Computed values

HfMoTi₂N₄ (space group Pmm2) by PET-MAD-S 1.6 (machine-learned potential) (remark: without LO-TO splitting) => highest Γ-point phonon frequency 700 cm^-1
CaAuLi (space group Imm2), P = 6 GPa by PET-OMat-S (machine-learned potential) => lowest optical phonon frequency at Γ (imaginary shown as negative) 60.25 cm^-1
Cr₂Mn₃Al (space group P4/mmm), +3% biaxial strain parallel to (001) by MACE-MPA-0 (machine-learned potential) => lowest optical phonon frequency at Γ (imaginary shown as negative) 114.4 cm^-1
Y₂C₃N₆ (space group C2/m) by HSE06 => calculated min. direct gap 3.779 eV
NbV₂Pd₃ (space group P4/mmm) by r²SCAN => electrical resistivity at 300 K 22.1 μΩ·cm
Ti2Cd (space group I4/mmm), on the lattice of Ti2Ir by r²SCAN => electronic density of states near the Fermi level (within about 0.2 eV) 0.735 states/eV per atom, average Fermi velocity 3.331 10⁵ m/s
Mn₂Fe₂N (space group P4/mmm) by LDA => magnetic moment per atom 1.81 μB/atom
ordered Cd₀.₆Hg₀.₄S₀.₂Te₀.₈ (space group Imm2) by PBEsol (remark: without LO-TO splitting) => highest Γ-point phonon frequency 229 cm^-1
BeMg₃TeS₃ (space group R3m) by HSE12 => elastic tensor component C13 40.60 GPa, elastic tensor component C33 105.1 GPa, elastic tensor component C44 21.06 GPa, Poisson's ratio ν_H in the Hill approximation 0.320, longitudinal wave speed c_L in a polycrystal 5.739 km s⁻¹, transverse sound velocity v_t of the polycrystalline aggregate 2.955 km s⁻¹
omega-phase titanium, uniaxially strained by -1.2% along [11̄00] by PBEsol (remark: without LO-TO splitting) => highest Γ-point phonon frequency 225 cm^-1
Be2CdHgTe4 (space group I-4) by PET-OMat-S+D3(BJ) (machine-learned potential) => elastic tensor component C44 29.83 GPa, Poisson's ratio ν_H in the Hill approximation 0.310, longitudinal wave speed c_L in a polycrystal 3.522 km s⁻¹, transverse sound velocity v_t of the polycrystalline aggregate 1.849 km s⁻¹, Debye temperature from elastic constants 204.2 K
4H-germanium, uniaxially strained by -1.6% along [112̄0] by SG4 => volume 22.4 Å³/atom; vs measured: unstrained Ge (Fd-3m): volume = 22.63 Å³/atom (298 K, diffraction)
Rb₂NaRhI₂Br₄ (space group C2/m) by r²SCAN => volume 35.5 Å³/atom
LiCo2P2 (space group I4/mmm) by r2SCAN+rVV10 => electronic density of states near the Fermi level (within about 0.2 eV) 0.491 states/eV per atom
ordered Mg₀.₅Zn₀.₅O (space group Pmc2₁) by PET-MAD-S 1.6 (machine-learned potential) => volume 11.8 Å³/atom
Hf₂GeN₄ (space group I4̄2d), uniaxially strained by -2.4% along [001] by r2SCAN+D3(BJ)-ATM+SOC => volume 12.5 Å³/atom
vanadium diboride (space group R3̄m), uniaxially strained by +0.8% along [0001] by PBEsol (remark: without LO-TO splitting) => highest Γ-point phonon frequency 1010 cm^-1
Ta3Nb2Zn (space group P4/mmm) by SevenNet-l3i5 (machine-learned potential) => volume 17.8 Å³/atom
ordered Pd₃In₁.₅Ga₀.₅Hf (space group Cmmm) by r²SCAN => electronic density of states near the Fermi level (within about 0.4 eV) 0.343 states/eV per atom
ordered Ga₁.₅Al₁.₅PBi₂ (space group P3m1) by r2SCAN+D3(BJ) (remark: doubtful: it includes the strain energy of another functional's geometry) => ΔH_f -0.06 eV atom⁻¹
ordered Ba₀.₂₅Sr₀.₇₅AgIn (space group Pm) by PET-OMat-S (machine-learned potential) => volume 29.2 Å³/atom
LaTaN₂Te (space group P4mm) by r²SCAN (remark: doubtful: the gap is so narrow that the bands may be inverted) => m_e* 0.41 mₑ
ordered Al₃Mo₀.₅W₀.₅Co₂ (space group I4/mmm) by LDA (remark: doubtful: it includes the strain energy of another functional's geometry) => ΔH_f -0.43 eV atom⁻¹
Al₅N₂P₂As (space group R3m), uniaxially strained by -1% along [11̄00] by r²SCAN => lowest optical phonon frequency at Γ (imaginary shown as negative) 60.77 cm^-1
gallium niobate (space group F4̄3m) by WC => ΔH_f -2.25 eV atom⁻¹
Gd6TeO12 (space group R-3) by PBEsol => a-axis length 9.865 Å, c 9.427 Å, density ρ 7.920 g/cc, mean NN distance 2.123 Å, mean separation ⟨d⟩ between gadolinium and its 7 closest neighbors 2.370 Å
RaSrSeTe (space group R3m) by DD-r2SCANH => calculated band-gap energy 3.21 eV
RbCuTe (space group P6₃/mmc) by PET-OMat-S+D3(BJ) (machine-learned potential) => ΔH_f -0.51 eV atom⁻¹
SrNiIn₃ (space group Fmm2) by AM05 (remark: doubtful) => electronic density of states near the Fermi level (within about 0.4 eV) 0.548 states/eV per atom
ordered Sn₀.₂₅Si₀.₇₅ (space group Pmmn), -2.25% biaxial strain in (010), no Poisson relaxation by HSE06 => calculated min. direct gap 0.721 eV, E_strained − E_unstrained 15.26 meV atom⁻¹, direction-averaged in-plane stress σ_ip (positive for tension) -4.870 GPa
BaMnWO₆ (space group P312), uniaxially strained by -2% along [112̄0] by HSE06 => calculated band-gap energy 3.77 eV
ZrSn₃SSe₇ (space group P3m1) by r2SCAN+D3(BJ) => calculated band-gap energy 0.70 eV